wurtzite-stannite Cu2ZnGeS4 (space group Pmn21), +0.8% uniaxial strain along [010]
functional: r²SCAN
computed direct gap Eg,dir: 0.915 eV
experimental value: unstrained Cu2ZnGeS4 (Pmn21): smallest direct gap 2.38 eV (300 K, electrolyte electroreflectance)

WOs₂Ni intermetallic (space group P4/mmm)
functional: r2SCAN-L
electronic DOS in a window of about ±0.2 eV centered on the Fermi energy: 0.472 states/eV per atom
⟨vF⟩: 5.543 10⁵ m/s

Sn8Pb (space group I4/mmm)
functional: SevenNet-l3i5 (machine-learned potential)
remark: without LO-TO splitting
ω_max(Γ): 86 cm⁻¹

Ti₆CoAg intermetallic (space group I4/mmm)
functional: r²SCAN
B0: 131 GPa

Cs₃NbO₄ (cesium niobium oxide) (space group I4̄2m)
functional: DFT-LDA
mh* (harmonic average over directions): 2.619 m_e

In₂Al₂NAs₃ (space group Pmm2), [001] axis strained by +2%, remaining dimensions unchanged
functional: r²SCAN
nearest-neighbor distance averaged over all atoms: 2.269 Å
min. Al–1NN distance: 1.911 Å
longest Al–X distance (X = first-shell neighbor): 1.911 Å

Y2Hf2Rh3 (space group R-3m)
functional: MACE-MPA-0 (machine-learned potential)
mean atomic volume: 21.3 Å³/atom

Lu₂SiSe (space group R3̄m)
functional: SCAN
remark: doubtful: it includes the strain energy of another functional's geometry
heat of formation: -1.32 eV per atom

BaAl₂NbO₆ (barium aluminum niobium oxide) (space group I4̄2m)
functional: r²SCAN
mean atomic volume: 10.6 Å³/atom

MnPtGe (manganese platinum germanide) (space group P6₃/mmc)
functional: HSE
net magnetic moment μ: 1.39 Bohr magnetons per atom
experimental value: MnPtGe (P-62c): saturation moment per atom 1.1 μB (powder, 1.8 K, SQUID magnetometry)

CdIn2SiO6 (space group R3)
functional: r²SCAN
mean atomic volume: 11.2 Å³/atom

BaYBS₄ (space group C2/m), keeping the BaBiBS₄ lattice
functional: HSE
nearest-neighbor distance averaged over all atoms: 2.249 Å
mean bond length between the Y site and its 3 nearest neighbours: 2.752 Å